Calculated properties

Crystal; Space group; Case; Method; Remark; Result; experiment
LiAlO2; P41212; (001) surface, 4.7 Å film; hybrid DFT (HSE06); -; electron affinity χ 2.2 eV; -
K2PbPCl; Cmmm; (100) surface, 9.8 Å film; SevenNet-l3i5 (machine-learned potential); -; surface energy 0.1 J/m^2; -
cubic K1 Na1 Te1; F-43m; -; SCAN; -; E_mix (ref. K2Te and Na2Te, both Fm-3m) 49.01 meV per atom; -
WC-type TaN(11-20); -; film 7.3 angstroms in thickness; MACE-MPA-0 (machine-learned potential); -; surface energy 2.7 J/m^2; -
orthorhombic Ge1 Ni1 Pt1 Si1; Pmc2_1; -; MACE-MPA-0 (machine-learned potential); -; mean atomic volume 14 Å³ per atom; -
orthorhombic Ge3 Pd2 Pt4; Amm2; -; DFT (r2SCAN); -; "ρ_calc 14.51 g/cm3; average distance from each atom to its closest neighbor 2.506 Å; cell parameter a 3.656 Å; unit cell dimension b 11.38 Å; lattice parameter c 6.663 Å; average distance d_avg from Pt to the 10 nearest atoms 2.768 Å"; -
rock salt MgO(001); -; film 12.7 angstroms in thickness; PBE+D3(BJ); doubtful: it includes the strain energy of another functional's geometry; surface energy 1.4 J/m^2; surface energy 1.2 J/m² ((001) face, extrapolated to 0 K, cleavage or contact angle)
monoclinic Mg1 O2 Zn1(010); C2/m; film 7.5 angstroms in thickness; r2SCAN+D3(BJ); -; E_vac − E_VBM 4.9 eV; -
rhombohedral Fe2 Hf1 O6 Sr1; R3; neutral Sr vacancy, cell size N_atoms = 40; DFT (r2SCAN); -; "total spin magnetic moment of the cell 1.999 Bohr magnetons; largest on-site spin moment 3.980 Bohr magnetons"; -
MnP-type NiSi; Pnma; (001) surface, 11.3 Å film; DFT (PBE); -; surface energy 1.9 J/m^2; -
Pb1 Se1; -; (110) film, t ≈ 13 Å, outermost Pb atoms replaced with Sn; rev-vdW-DF2; -; E_vac − E_VBM 5.1 eV; -
RhGe; Pnma; (100) surface, 11.3 Å film; MACE-MPA-0 (machine-learned potential); -; surface energy 1.6 J/m^2; -
beta-GaN(110); -; film 6.4 angstroms in thickness; LAK; -; electron affinity χ 4.1 eV; GaN (P63mc): electron affinity 4.1 eV (n-type)
1T-TaS2; -; -; r2SCAN+D3(BJ); -; "DOS within ~0.2 eV of EF 0.500 states/eV per atom; average vF 5.370 10⁵ m/s"; -
trigonal Mg1 O3 Zn2; P3m1; -; PW91; -; "calculated width of the largest electronic gap close to EF 1.407 eV; calculated HOMO-LUMO gap 1.407 eV"; Mg1 O3 Zn2 (alloy, P63mc): band gap 3.99 eV (film, optical transmission)
orthorhombic Bi1 Sb1 Se3(100); Pnma; film 11.6 angstroms in thickness; PET-OMat-S (machine-learned potential); -; surface energy 0.0 J/m^2; -
LaPd2Ge2; I4/mmm; (100) surface, 8.7 Å film; DFT (r2SCAN); -; DOS within ~0.2 eV of EF 0.582 states/eV per atom; -
orthorhombic In1 N3 Sc2; Immm; neutral O interstitial, in-plane biaxial strain of +2.4%, (001) orientation (pseudocubic {110}), 30-atom simulation cell, elemental phases as reference; DFT (PBEsol); -; defect formation energy 0.1 eV; -
cubic Bi1 Li1 Mg1; F-43m; -; DFT (PBE); -; ΔHf -0.3 eV atom⁻¹; -
monoclinic Al5 In3 Sb8; Pm; As atom occupying a Sb lattice site (site 4 of 8), 1 out of 16; DFT (PBEsol); -; "cell parameter a 7.681 Å; unit cell dimension b 4.434 Å; lattice parameter c 14.69 Å; average nearest-neighbor distance at the 4-coordinate dopant site 2.566 Å; volume change per atom -1.429 %"; -
MgSbS3; -; sheet; DFT (PBE); -; "average distance from each atom to its closest neighbor 2.435 Å; separation of the outermost nuclei along the surface normal 3.440 Å; cell parameter a 6.444 Å; average distance d_avg from S to the 3 nearest atoms 2.578 Å"; -
TaNb3S8; P2/m; neutral S vacancy (site 1 of 4), 24-atom cell, from the pure elements; PET-OMAD-S (machine-learned potential); doubtful: it includes the strain energy of another functional's geometry; defect formation energy 2.5 eV; -
rhombohedral Ge1 Mg2 O6 Sn1; R3; neutral Sn vacancy, cell size N_atoms = 40; DFT (r2SCAN); -; "calculated width of the largest electronic gap close to EF 2.081 eV; calculated HOMO-LUMO gap 0.000 eV"; -
monoclinic Fe6 Mn1; C2/m; -; DFT (PBE); doubtful; magnetic moment 1.0 Bohr magnetons per atom; -
Bi2Te2Se; -; neutral Te-on-Se antisite in a sheet, under -1% of biaxial strain in its plane, 35-atom cell; hybrid DFT (HSE06); -; E_vac − E_VBM 5.7 eV; -
cubic Cd4 O1 S3; P-43m; -; SevenNet-l3i5 (machine-learned potential); -; "G_VRH 14.86 GPa; modulus of elasticity (Hill average) 41.20 GPa; highest zone-center phonon frequency of the computed cell 340.5 cm-1; E_mix (ref. CdO and CdS, both F-43m) 33.44 meV per atom; Poisson's ratio (Hill) 0.386; longitudinal wave velocity of the polycrystalline aggregate 4.031 km s⁻¹"; -
orthorhombic Ge1 O16 Si6 Sn1; Immm; -; DFT (PBEsol); -; average distance d_avg from Sn to the 6 nearest atoms 1.993 Å; -
tetragonal Ag1 Zr2(001); I4/mmm; film 6.1 angstroms in thickness; DFT (PBE); -; work function Φ 3.7 eV; -
delafossite AgGaO2(11-20); R-3m; film 9.0 angstroms in thickness; DFT-LDA; -; calculated energy band gap 0.6 eV; bulk AgGaO2 (R-3m): optical gap 2.38 eV (optical onset)
orthorhombic Cl1 Cs1 O3(100); Pmn2_1; film 16.4 angstroms in thickness; DFT (PBEsol); -; electron affinity χ 1.0 eV; -
tetragonal As1 In2 P1; P-4m2; -; GFN1-xTB (tight binding); -; incompressibility 60 GPa; -
romarchite (SnO); -; neutral H interstitial, cell size N_atoms = 32; SCAN; -; DOS within ~0.4 eV of EF 0.072 states/eV per atom; -